Simulation summary

Ga2InAs2Sb [I-4m2] was studied in DFT (PBEsol), where its bulk modulus equals 58 GPa.
Within DFT (PBEsol), a neutral Pb vacancy in PbSeO4 [P21/c] (24-atom cell) is found to have a calculated widest gap near the Fermi level of 2.499 eV and a calculated gap between filled and empty levels of 0.111 eV. Experiment gives undoped PbSeO4 (P21/c) a band gap of 4.3 eV (powder, diffuse reflectance).